Q: What does HSE06 give for a Pb-for-Mo substitution (PbMo) in β-Ge2Mo (I4/mmm) (11.1% Pb)?
A: The density of states N(E) averaged over approximately E_F ± 0.4 eV is 0.246 states/eV per atom.

Q: What does vdW-DF2 give for a Sb-for-Se substitution (SbSe) (site 1 of 3) in AgLa3Se7Si (P63) (1 in 28)?
A: The cell spin magnetic moment is 1.01 μ_B and the max. atomic spin moment m_s is 0.219 μ_B.

Task: estimate the PBEsol result for CoGaMn(110) surface (I4mm) (6.3 Å film).
Answer: electron work function 4.95 eV

Q: What does DD-RSH-CAM give for HfRaS3 (Pm)?
A: The calculated largest eigenvalue gap in the neighborhood of the Fermi level is 1.587 eV and the calculated HOMO-LUMO gap is 1.587 eV.

Task: estimate the PBEsol result for the (110) surface of FePd4 (I4/m) (8.6 Å film).
Answer: surface formation energy 2.07 J m⁻²

Measurements on MgMoO4 (C2/m) find an optical gap of 4.97 eV (the energy at which the edge's Urbach tails converge, from 100 to 500 K, by optical absorption, on a single crystal).
Task: estimate the r²SCAN result for a Pd-for-Mo substitution (PdMo) (site 2 of 2) in beta-MgMoO4 (1 in 4) (remark: doubtful).
Answer: calculated largest eigenvalue gap in the neighborhood of the Fermi level 1.727 eV

Task: estimate the PBEsol result for GaHf2Zn2(100) surface (P4/mbm) (12.8 Å film).
Answer: calculated E_gap 0.00 eV

Q: What does HISS give for Ge3Sc5 (P63/mcm)?
A: The density of states N(E) averaged over approximately E_F ± 0.4 eV is 0.402 states/eV per atom.

Q: What does PBEsol give for the (010) surface of HfZr2Cr2N5 (C2/m) (8.9 Å film)?
A: The net spin moment is 0.51 μ_B/atom.

Task: estimate the HSE06 result for BaCs2I4 (C2/m).
Answer: calculated E_gap 4.47 eV

Q: What does PBEsol give for a Ni-for-vanadium substitution (Ni_{V}) in Mg2O4V (Fd-3m) (1 in 4)?
A: The energy of substitution is 4.26 eV.

Q: What does LDA give for ordered Mg0.4Zn0.6S0.2Se0.8 (Imm2)?
A: The calculated min. direct gap is 1.676 eV.

Q: What does r²SCAN give for a Sb-for-Ge substitution (SbGe) (4-fold site) in Ca2Ge2Pt (C2/m) (1 in 12)?
A: The energy of substitution is -0.23 eV.

Q: What does LDA give for BiS6Sc3(010) surface (P21/m) (7.5 Å film)?
A: The ionization potential is 5.78 eV.

Q: What does HSEsol give for an Er-for-Sr substitution (ErSr) in infinite-layer CuO2Sr (P4/mmm) (1 in 8)?
A: The cell spin magnetic moment is 6 μ_B and the max. atomic spin moment m_s is 2.966 μ_B.

Task: estimate the LDA result for OPb2Ti6(10-10) surface (P-3m1) (5.1 Å film).
Answer: electron work function 4.21 eV

Task: estimate the DSH result for Se substituting for Cu in chalcopyrite CuGaTe2 (I-42d) (1 in 16).
Answer: calculated HOMO-LUMO gap 0.822 eV, cell spin magnetic moment 1 μ_B and max. atomic spin moment m_s 0.343 μ_B

Q: What does r²SCAN give for an Al-for-Ga substitution (AlGa) (site 2 of 4) in ordered GaP0.125As0.875 (R3) (1 in 16)?
A: The energy of substitution is -0.31 eV.

Task: estimate the r2SCAN+SOC result for Ta2NbNi3Al6 (Cm).
Answer: density of states N(E) averaged over approximately E_F ± 0.4 eV 0.597 states/eV per atom

Measurements on HgTe (phase not stated) find a band gap of 0.0 eV (zero-gap material).
Q: What does HSE06 give for cinnabar-type HgTe?
A: The calculated largest eigenvalue gap in the neighborhood of the Fermi level is 0.863 eV and the calculated HOMO-LUMO gap is 0.863 eV.

Q: What does MS2 give for a neutral Au-on-Bi antisite in K5AuBi2 (R-3m) (32-atom cell, from the pure elements) (remark: doubtful: it includes the strain energy of another functional's geometry)?
A: The ΔE_f is 1.95 eV.

Q: What does PET-OMat-S (machine-learned potential) give for Cr3Rh4 (I4/mmm) (remark: without LO-TO splitting)?
A: The top zone-centre optical mode is 303 cm⁻¹.

Q: What does HSE06 give for a thin (110)-oriented layer of AuCuInY (about 10 Å thick, with Pt for the outermost Au)?
A: The electron work function is 3.71 eV.

Q: What does PET-MAD-S 1.6 (machine-learned potential) give for ordered NbMo0.75W0.25B (Cm)?
A: The G_H is 157.7 GPa, the Young's modulus (Voigt–Reuss–Hill average) is 380.0 GPa, the Γ-point frequency of the computational cell's topmost phonon branch is 613.2 cm⁻¹, the mixing enthalpy with respect to Cmcm NbMoB and Cmcm NbWB is -0.446 meV atom⁻¹, the ν_H is 0.205 and the longitudinal wave speed c_L in a polycrystal is 6.669 km s⁻¹.